Calculated properties

GGA-PBEsol gives the (11-20) surface plane of CsNiCl3-type rubidium cobalt trichloride (t_film = 10.4 Å) a magnetic moment of 0.60 μB per atom. GW (G0W0@r²SCAN) predicts that Co_Si in reidite (zirconium(IV) silicate) in #88 (1-in-4 replacement) (remark: doubtful) has a calculated maximum gap around the Fermi energy of 2.042 eV. In the lab, undoped ZrSiO4 (I41/amd) shows a band gap of 7.1 eV (estimate from synchrotron-excited luminescence spectra). r²SCAN+SOC gives Sr2Au4AlSn3 in #115 an electronic DOS in a window of about ±0.4 eV centered on the Fermi energy of 0.366 states/eV per atom. HSEsol predicts that the (101) surface plane of K2SCl4Br2 in #87 (t_film = 11.3 Å) has a calculated band gap Eg of 2.76 eV. LDA gives the (11-20) surface plane of CsLiHgF6 in #149 (t_film = 10.9 Å) (remark: doubtful: the cells may differ in a second way, such as a distortion that only some of them made, so their differences needn't come from the stated change) a CBM depth below vacuum of 7.73 eV. HSE predicts that the (11-20) surface plane of LiBa2AgP2 in #187 (t_film = 4.4 Å) has a surface energy γ of 0.59 J/m2. WC gives the (10-10) surface plane of AgCrTe2 in #166 (t_film = 4.5 Å) a magnetic moment of 0.77 μB per atom. GGA-PBEsol predicts that N_O in lanthanum titanium trioxide in #167 (1-in-18 replacement) has an electronic DOS in a window of about ±0.4 eV centered on the Fermi energy of 0.424 states/eV per atom. r²SCAN predicts that Sn_Sb in Ba2NiSbO6 in #225 (1-in-4 replacement) (remark: doubtful) has a substitution energy E_sub of 0.31 eV. HSE gives neutral v_Se (3-fold site) in YVOSe2 in #12 (calculated in a cell of 30 atoms) an electronic DOS in a window of about ±0.4 eV centered on the Fermi energy of 0.079 states/eV per atom, a degree of spin polarisation around EF of 95.80 %, a total spin moment ms of the cell of 14 μ_B and a largest on-site spin moment of 2.234 μ_B. GGA-PBEsol predicts that Li3BaNb4O12 in Im-3 has an electronic DOS in a window of about ±0.4 eV centered on the Fermi energy of 0.138 states/eV per atom. PET-OMAD-S (machine-learned potential) predicts that Zr6Ga2Al in P-62m has a bulk modulus of 98 GPa.